Simulation summary

CH2N4 (space group P1); RPA@r²SCAN (remark: doubtful: it includes the strain energy of another functional's geometry); formation energy 0.32 eV/atom; vs experiment: formation enthalpy 237.1 kJ/mol (quoted from the NIST WebBook)
Ga₄Se₃S (space group Cm, monoclinic), Cm chemical order, 44% hetero-pairs; TM (remark: doubtful: it includes the strain energy of another functional's geometry); formation energy -0.59 eV/atom
NbW₃S₄Te₄ (space group Pm, monoclinic); r²SCAN+D3(BJ); formation energy -0.57 eV/atom
Zr₂Cu₃Ga (space group Fmmm, orthorhombic); MACE-MPA-0 (machine-learned potential); formation energy -0.30 eV/atom
MnCrB₈ (space group P2/m, monoclinic); HSE; formation energy -0.08 eV/atom
NbRu4Mo5 (space group P4/mmm); HSE (remark: doubtful: it includes the strain energy of another functional's geometry); formation energy 0.21 eV/atom
Ga₅AlN₃P₃ (space group Cm, monoclinic); r²SCAN (remark: doubtful: it includes the strain energy of another functional's geometry); formation energy -0.49 eV/atom
PaAsTe (space group P4/nmm); SevenNet-l3i5 (machine-learned potential); formation energy -0.97 eV/atom
Rb₂NaAuH₆ (space group I4/mmm, tetragonal); r²SCAN; formation energy -0.19 eV/atom
Gd₂NiAl₄Si₂ (space group I4/mmm, tetragonal); r²SCAN (remark: doubtful: it includes the strain energy of another functional's geometry); formation energy -0.63 eV/atom
In₃Al₂P₅ (space group R3̄m, rhombohedral); HSE (remark: doubtful: it includes the strain energy of another functional's geometry); formation energy -0.12 eV/atom
YSc₂Te₃ (space group P3̄m1, trigonal); MACE-MPA-0 (machine-learned potential); formation energy -1.19 eV/atom
VCr2MgB4 (space group Pmmm); SevenNet-l3i5 (machine-learned potential); formation energy -0.48 eV/atom
CaZr₂Pt₃ (space group P4/mmm, tetragonal); vdW-DF2 (remark: doubtful: it includes the strain energy of another functional's geometry); formation energy -1.05 eV/atom
Ag₇Cu₃ (space group C2/m, monoclinic); r²SCAN+D3(BJ)-ATM (remark: doubtful: it includes the strain energy of another functional's geometry); formation energy 0.07 eV/atom
Ba₂Cu₂BiSb (space group P4̄m2, tetragonal); LDA; formation energy -0.41 eV/atom